{"compound": "GeAs", "space_group": "I41/a", "method": "HSE06", "calculated least direct gap [eV]": 0.43, "calculated band gap with spin-orbit coupling [eV]": 0.18, "observed": "GeAs (monoclinic layered, C2/m): band gap 0.8 eV (single crystal, 77 K, scanning tunnelling spectroscopy)"}
{"compound": "InSn2I5", "space_group": "Cmcm", "method": "HSE06", "calculated least direct gap [eV]": 1.51}
{"compound": "CaAgPO4", "space_group": "Cmcm, orthorhombic", "method": "HSE06", "calculated least direct gap [eV]": 4.77}
{"compound": "Ge4SiS6", "space_group": "Cc", "method": "HSE06", "calculated least direct gap [eV]": 2.35}
{"compound": "SnGeTe2", "space_group": "R3m", "method": "HSE06", "calculated least direct gap [eV]": 0.76, "calculated band gap with spin-orbit coupling [eV]": 0.40}
{"compound": "MgZnTa2Nb2O12", "space_group": "Cm, monoclinic", "method": "HSE06", "calculated least direct gap [eV]": 4.14}
{"compound": "Mg10Sb2Te7", "space_group": "Imm2, orthorhombic", "method": "HSE06", "calculated least direct gap [eV]": 2.53, "calculated band gap with spin-orbit coupling [eV]": 2.37}
{"compound": "ZnBeTe2", "space_group": "Pna21, orthorhombic", "method": "HSE06+D3", "calculated least direct gap [eV]": 2.66, "calculated band gap with spin-orbit coupling [eV]": 2.34, "density [g/cm³]": 5.66, "energy above competing phases [meV/atom]": 13}